GGA-PBEsol run on TaGeSi in I4mm, under uniaxial strain of +1% in the [110] direction finished: electronic DOS g(EF) = 0.279 states/eV per atom, Fermi-surface average of vF = 7.797 10⁵ m/s, E_strain = 1.827 meV per atom, uniaxial stress (+ tensile, − compressive) = 3.747 GPa
r2SCAN meta-GGA run on SnSiSSe3, two-dimensional crystal, biaxial strain ε∥ = +1.2% finished: computed E_gap = 0.31 eV
r2SCAN+rVV10 run on CdI2-type MgI2 in P-3m1 finished: cell volume per atom = 34.3 Å³/atom; vs expt.: volume 34.18 Å³/atom (150 K, diffraction)
PW91 run on TaNbN2 in P-6, +3% biaxial strain in the (0001) plane finished: electronic density of states near the Fermi level (within about 0.4 eV) = 0.135 states/eV per atom
PBE+D3(BJ) run on NbWN2Cl2 in Cm, under biaxial strain of -2.4% in the (100) plane finished: maximum distance from W to its first-shell neighbors = 1.992 Å, strain perpendicular to the (100) plane = -0.187 %
DFT-LDA run on Zr2TiMoTe8 in P2/m finished: cell volume per atom = 26.4 Å³/atom
GGA-PBE run on NbRu in Cmmm (remark: doubtful: it includes the strain energy of another functional's geometry) finished: enthalpy of formation = -0.04 eV/atom
SevenNet-0+D3(BJ) (machine-learned potential) run on Zr2SiGeO8 in Imm2 finished: cell volume per atom = 10.9 Å³/atom
r2SCAN meta-GGA run on titanium orthosilicate in Cmmm finished: electron effective mass m* = 0.91 m_0
MACE-MPA-0 (machine-learned potential) run on 19H-carborundum, +4.5% uniaxial deformation along [0001], cell otherwise fixed finished: E_strain = 33.13 meV per atom, uniaxial stress (+ tensile, − compressive) = 21.32 GPa
GGA-PBE run on ordered In0.5Ga1.5O3 in R3 finished: enthalpy of formation = -1.73 eV/atom
GGA-PBE run on Fe5NiO8 in R-3m (remark: not the ground state; doubtful) finished: electronic density of states near the Fermi level (within about 0.4 eV) = 0.697 states/eV per atom, spin polarisation of the electronic states near the Fermi level = -92.91 %, maximum local spin moment = 3.485 μ_B
revPBE run on Fe2OTe, two-dimensional crystal (remark: doubtful: the cells may differ in a second way, such as a distortion that only some of them made, so their differences needn't come from the stated change) finished: work function Φ = 4.39 eV
GFN1-xTB (tight binding) run on ordered Ta0.25Nb0.75Se2 in P2/m, under uniaxial strain of +1.5% in the [100] direction finished: electronic density of states near the Fermi level (within about 0.4 eV) = 1.231 states/eV per atom, E_strain = 1.180 meV per atom, uniaxial stress (+ tensile, − compressive) = 1.509 GPa
PET-OMAD-S (machine-learned potential) run on SnSi2 in I-4m2, under biaxial strain of -2.25% in the (001) plane finished: cell volume per atom = 23.8 Å³/atom
HSE06@PBE run on In3GaSe3S, sheet, -2.4% biaxial strain in its plane (remark: doubtful) finished: ionization potential = 6.45 eV
GGA-PBEsol run on ZnSnO2 in I4mm finished: directional harmonic mean hole mass ⟨1/mh*⟩⁻¹ = 0.535 m_0
GGA-PBEsol run on Tl2ClBr in Imma finished: enthalpy of formation = -0.91 eV/atom
GFN1-xTB (tight binding) run on B2NP in Cm finished: cell volume per atom = 9.1 Å³/atom
DFT-LDA run on tausonite (strontium titanium trioxide), relaxed from Pm-3m finished: mass per unit volume = 5.291 g/cm^3, average nearest-neighbor distance ⟨dNN⟩ = 2.091 Å, lattice parameter along the a axis = 3.862 Å, smallest separation between any titanium atom and another atom = 1.931 Å; vs expt.: density 5.1 g/cm³, a = 3.904 Å (cubic perovskite)
rev-vdW-DF2 run on ordered W0.25Mo0.75O3 in Pm, under biaxial strain of +1.5% in the (001) plane finished: electron effective mass m* = 1.09 m_0
AM05 run on HfW2MoO8 in P2/m finished: electronic density of states near the Fermi level (within about 0.4 eV) = 0.389 states/eV per atom
r2SCAN+D3(BJ) run on Al4TeSe2S in P3m1, under uniaxial strain of +1.6% in the [1-100] direction finished: directional harmonic mean hole mass ⟨1/mh*⟩⁻¹ = 0.319 m_0
GGA-PBE run on SnMoS4 in Imma finished: electronic density of states near the Fermi level (within about 0.4 eV) = 0.495 states/eV per atom